tetradymite (Bi14Te13S8), Nb_Bi by the study of a defect in HSE06 (with r2SCAN+rVV10's lattice and size correction) → deepest defect level from the nearest band edge (HSE06) 0.23 eV
K2AuZn (space group R3m) by r2SCAN+rVV10 → theoretical density 3.73 g/cm3, formation energy ΔEcp relative to the most competing phases 35 meV/atom, crystal binding energy relative to isolated atoms 1.98 eV atom⁻¹, total density of states (TDOS) at EF 0.47 per eV per atom
RbScO2 (space group R-3m) by HSE06 hybrid DFT → calculated min. direct gap 5.32 eV, calculated E_gap with SO coupling 4.90 eV
Er4Pd3Cu (space group Pmm2) by r2SCAN meta-GGA → atomic volume 21.2 Å3/atom
Cs3AuSn4 (space group Pmmn) by r2SCAN meta-GGA → E_form of the lowest-energy stoichiometric antisite pair 1.46 eV
Pr3HoO6 (praseodymium holmium oxide) (space group Ia-3) by HSE06 hybrid DFT (remark: 4f levels left out) → calculated min. direct gap 4.77 eV, calculated E_gap with SO coupling 4.72 eV
Yb3Ge5 (space group P-62m), (11-21) surface by r2SCAN meta-GGA (remark: on the first side of (11−21), with the saddle 0.16 eV below the gas) → dissociative adsorption barrier of gas-phase NH3 (r2SCAN) 0.00 eV
Nb3Pb5O12F (space group P6_3/m) by HSE06 hybrid DFT → calculated min. direct gap 4.70 eV
In3AsSe6 (space group Pm) by r2SCAN+rVV10 → calculated Eg 0.51 eV
Mg4CdTe5 (magnesium cadmium telluride) (space group P3m1), Sb_Te by r2SCAN+rVV10, against HSE06's band edges → acceptor charge transition level referenced to the VBM 1.01 eV, energy separation between the deepest defect level and the nearest band edge 1.01 eV
ScVB4 (scandium vanadium boride) (space group P6/mmm) by r2SCAN meta-GGA → G-modulus 247 GPa, Young's modulus E 551 GPa
scandium oxysulfide (space group P6_3/mmc), (21-30) facet by r2SCAN+rVV10 → surface formation energy 1.35 J/m²
kesterite CZTS by r2SCAN meta-GGA → atomic volume 19.8 Å3/atom [experiment: volume 20.02 Å³/atom (293 K, diffraction)]
Cu8Ge7SiO8N8 (space group Cm) by r2SCANh → atomic volume 13.0 Å3/atom
Bi3SnS6 (bismuth tin sulfide) (space group Cmc2_1), (110) facet by r2SCAN+rVV10 (remark: perhaps lowered by a distortion) → surface formation energy 0.37 J/m²
Ti3O (titanium oxide) (space group P-31c) by r2SCAN+rVV10 → heat of formation -1.56 eV atom⁻¹
chromium titanium aluminum carbide (space group P6_3/mmc) by r2SCAN meta-GGA → net magnetic moment μ 0.00 Bohr magnetons per atom
YRh4Ga3 (space group R-3m) by a learned potential → energy above this phase of the lowest-lying other polymorph found by crystal structure prediction (both optimised with a machine-learned force field) -9 meV/atom
Ba2DyV3O11 (barium dysprosium vanadium oxide) (space group P2_1/c) by r2SCAN meta-GGA → bulk modulus B0 72 GPa
Na2ZrI6 (sodium zirconium iodide) (space group R-3), (0001) facet by HSE06, as a correction to r2SCAN+rVV10 → ionisation energy calculated with HSE06 6.69 eV, E_vac − E_CBM (HSE06, most stable face) 4.16 eV
ZrRh3B (zirconium rhodium boride) (space group Pm-3m), (221) facet by r2SCAN meta-GGA → surface formation energy 2.35 J/m²
Fe4AlGe (iron aluminum germanide) (space group P3m1), (0001) facet, slab: large by RPBE → RPBE adsorption energy of O -0.792 eV
nickel ferrite (space group P4_122) by r2SCAN+U+rVV10 → largest local moment 3.94 Bohr magnetons, μ_0M_s 0.32 T, energy gain of the FM state over the most stable alternative spin configuration -213 meV per magnetic atom [experiment: NiFe2O4 (Fd-3m): ordered moment 4.73 μB (for Fe, octahedral site, neutron diffraction); NiFe2O4 (spinel, Fd-3m): saturation magnetisation 0.339 T (298 K)]
dititanium carbide (space group Fd-3m) by r2SCAN+rVV10 → net magnetic moment μ 0.00 Bohr magnetons per atom